Computed values

With HSE, we obtain for orthorhombic ordered Ga0.5In0.5P0.75As0.25 in Cmm2, No. 35 (P1-ordered) a calculated band gap of 1.5 eV.
Calculations on orthorhombic Cr2HgN in Pmmn, No. 59 (constrained to the Cr2AuN lattice) with GGA-PBEsol (remark: doubtful) yield a calculated band gap of 0.0 eV.
With PET-OMat-S (machine-learned potential), we obtain for tetragonal Cu3Bi in I4/mmm, No. 139 (remark: doubtful: the cell is unstable against strain in DFT) an elastic constant C11 of 125.0 GPa, an elastic constant C12 of 62.54 GPa, an elastic constant C13 of 74.35 GPa, an elastic constant C33 of 120.9 GPa and an elastic constant C44 of -36.64 GPa.
With PET-OMat-S (machine-learned potential), we obtain for FeCu4CoAl6 in Amm2 a volume of 13 Å³/atom.
With r²SCAN, we obtain for monoclinic Ca2Ir2Al7Cd in P2/m, No. 10 a calculated band gap of 0.0 eV.
With GGA-PBEsol, we obtain for orthorhombic PdGe2 in Cmce, No. 64 (constrained to the CoGe2 lattice) a mean distance to the nearest neighbour of 2.399 Å and a mean distance from the Pd site to its 9 nearest neighbours of 2.469 Å.
Experiment gives ErOs2 (P63/mmc) a saturation moment per atom of 1.77 μB. Calculations on cubic ErOs2 in Fd-3m, No. 227 with r²SCAN yield a net magnetic moment of 0.9 μB/atom.
Calculations on Cs2Rb2HgSb2 in R-3m with PET-MAD-S 1.6 (machine-learned potential) yield a lowest optical phonon at the zone centre (negative if imaginary) of 15.16 cm⁻¹.
With HSE, we obtain for orthorhombic FePd2Se2 in Ibam, No. 72 (-2.4% strain along [010], no Poisson relaxation) a density of states within about 0.2 eV of the Fermi level of 0.341 states/eV per atom, a spin polarisation near the Fermi level of 13.47 % and a largest spin moment on one atom of 2.772 μB.
Calculations on trigonal NbMoSi2C4 in P3m1, No. 156 with HISS yield a calculated band gap of 0.0 eV.
With GGA-PBEsol, we obtain for CdHgZn2S4 in P1 a mean electron effective mass of 0.11 m_e.
Calculations on SrHOF in P63mc (+3% shear strain between [1-100] and [11-20]) with WC yield an energy relative to the unstrained cell of 0.459 meV/atom and a shear stress of 0.368 GPa.
Experiment gives PtSn (P63/mmc) a volume of 19.81 Å³/atom (diffraction). With HISS+SOC, we obtain for NiAs-type PtSn in P6_3/mmc, No. 194 a volume of 20 Å³/atom.
In the lab, Mn3Ge (P63/mmc) shows an ordered moment of 2.4 μB (D0_19, for Mn, 77 K, composition Mn3.4Ge). With SCAN+rVV10, we obtain for hexagonal Mn3Ge in P6_3/mmc, No. 194 a density of states within about 0.2 eV of the Fermi level of 0.657 states/eV per atom, a spin polarisation near the Fermi level of -32.11 % and a largest spin moment on one atom of 1.731 μB.
With HSE06+D3, we obtain for C18H10F6 in P-1 (at 4 GPa) a calculated smallest direct gap of 1.723 eV.
With PET-OMat-S (machine-learned potential), we obtain for Ba4Ni in Fdd2 a bulk modulus of 10 GPa.
With PBEsol+D3(BJ), we obtain for triclinic C30H15IN9 in P1, No. 1 (at 4 gigapascals) a calculated band gap of 0.0 eV.
Calculations on tetragonal Lu2Co2O3Se2 in I4/mmm, No. 139 with HSE (remark: not the ground state) yield a net magnetic moment of 0.7 μB/atom.
Calculations on orthorhombic Ga2AlPAs2 in Imm2, No. 44 with GGA-PBEsol yield a hole mass (harmonic mean over directions) of 0.184 m_e.
Calculations on trigonal Ba3Sc2HfO9 in P-3m1, No. 164 ((0001) biaxial strain, ε = +0.5%) with GGA-PBEsol yield a volume of 14 Å³/atom.
Calculations on monoclinic ordered Hf0.5Ti0.5S1.5Se0.5 in Cm, No. 8 with HSE06+D3 yield a shortest distance from Ti to its first shell of neighbours of 2.426 Å and a longest distance from Ti to its first shell of neighbours of 2.564 Å.
With r²SCAN, we obtain for AgCu2I4 in P-42m a density of states within about 0.2 eV of the Fermi level of 0.772 states/eV per atom.
Calculations on rhombohedral RbIF6 in R-3m, No. 166 with AM05 yield a hole mass (harmonic mean over directions) of 4.022 m_e.
With rev-vdW-DF2, we obtain for trigonal BiSF in P3m1, No. 156 a hole mass (harmonic mean over directions) of 0.843 m_e and a median energy of the optical transitions of 4.279 eV.